Simulation summary

Experiment gives Nb3Si (Pm-3m) a volume of 18.79 Å³/atom (diffraction). We ran TPSS on Nb3Si (space group Pmmn) and found that its cell volume per atom is 16.6 Å3/atom. We ran rev-vdW-DF2 on SnZnTe2 (space group P63mc) and found that its cell volume per atom is 33.6 Å3/atom. We ran GGA-PBEsol on SrPt2Ge (space group R-3m) and found that its cell volume per atom is 21.7 Å3/atom. We ran MS-B86bl on NiC (space group Cmcm) and found that its cell volume per atom is 8.2 Å3/atom. We ran GGA-PBEsol on LaYCd6 (space group P4/mmm) (1/1 superlattice) and found that its cell volume per atom is 23.0 Å3/atom. When magnesium germanium diphosphide (space group R3m) is calculated with r²SCAN, the cell volume per atom is 22.5 Å3/atom. When TiRh4Zn2Al (space group P4/mmm) is calculated with GGA-PBEsol, the cell volume per atom is 13.3 Å3/atom. When In2Ag3Au3Sb2 (space group P21/m) (2/2 superlattice) is calculated with r²SCAN, the cell volume per atom is 21.4 Å3/atom. We ran PET-MAD-S 1.6 (machine-learned potential) on La4MgAgPb2 (space group P4/mmm) (3 + 3 superlattice) (remark: doubtful: it relaxed to a cell whose proportions differ from the given one's by over 8%) and found that its cell volume per atom is 31.0 Å3/atom. We ran SevenNet-0 (machine-learned potential) on HfPtCo2Ni2 (space group P-4m2) (2/2 superlattice) and found that its cell volume per atom is 12.8 Å3/atom. We ran SevenNet-l3i5 (machine-learned potential) on CsKRuI6 (space group F-43m) (1/1 superlattice) and found that its cell volume per atom is 43.1 Å3/atom. When Mn2C (space group I4/mcm) is calculated with PET-OMat-S (machine-learned potential), the cell volume per atom is 8.6 Å3/atom. When ordered Cs2.5K0.5As (space group P-6m2) is calculated with PET-OMat-S (machine-learned potential), the cell volume per atom is 49.0 Å3/atom. When Rh5Pb (space group Cmmm) is calculated with GGA-PBEsol, the cell volume per atom is 14.9 Å3/atom. In experiments on GaN (P63mc), the volume is 11.52 Å³/atom (diffraction). When zinc-blende gallium mononitride is calculated with LAK, the cell volume per atom is 11.8 Å3/atom. When Au4AgIn (space group Cmmm) is calculated with r²SCAN, the cell volume per atom is 18.2 Å3/atom.